With r2SCAN0, we obtain for yttrium gallium garnet (Y$_3$Ga$_5$O$_{12}$) a calculated minimum direct band gap of 6.67 eV. In experiments on it, the optical gap is 5.5 eV (295 K, absorption onset).
Calculations on tremolite (Ca$_2$Mg$_5$Si$_8$O$_{22}$(OH)$_2$) with HSEsol yield a calculated minimum direct band gap of 6.88 eV.
Calculations on KAg$_2$SbS$_3$ [P$\bar{1}$, No. 2] (at the r2SCAN geometry) with r2SCANh yield a calculated minimum direct band gap of 2.60 eV.
With PBE0, we obtain for orthorhombic GeSe a calculated minimum direct band gap of 2.03 eV. Experimentally, it has a smallest direct gap of 1.21 eV (orthorhombic layered, 300 K, photoreflectance).
With rVV10, we obtain for Ba$_3$Ho$_2$P$_4$S$_{16}$ [Pbcn, No. 60] (remark: 4f levels left out) a calculated minimum direct band gap of 2.20 eV.
Calculations on α-MnS [Fm$\bar{3}$m, No. 225] with r2SCANh yield a calculated minimum direct band gap of 3.29 eV.
Calculations on scheelite-type HfGeO$_4$ with AM05 yield a calculated minimum direct band gap of 4.40 eV.
Calculations on jalpaite (Ag$_3$CuS$_2$) with r2SCANh yield a calculated minimum direct band gap of 1.04 eV. In experiments on it, the band gap is 1.05 eV (jalpaite, 298 K, direct).
With r2SCAN0, we obtain for tetragonal TlS [I4/mcm, No. 140] a calculated minimum direct band gap of 2.47 eV. Experiment gives TlS (TlS II, α-NaFeO2 type, R-3m) an optical gap of 1.0 eV (298 K, metastable high-pressure phase, measured at ambient pressure; approximate, ±0.1 eV, optical absorption).
With r2SCANh, we obtain for cubic perovskite CsCaCl3 [Pm-3m] a calculated minimum direct band gap of 7.09 eV.
Calculations on BaIn2O4 [P21/c] (on the r2SCAN structure) with r2SCAN0 yield a calculated minimum direct band gap of 3.77 eV. As measured, BaIn2O4 (P21/c) has a band gap of 2.8 eV (monoclinic, powder, diffuse reflectance).
Calculations on SrSn$_2$Se$_4$ [Fdd2, No. 43] (geometry: r2SCAN-rVV10) with HISS (remark: it relaxed far from the starting structure) yield a calculated minimum direct band gap of 2.15 eV.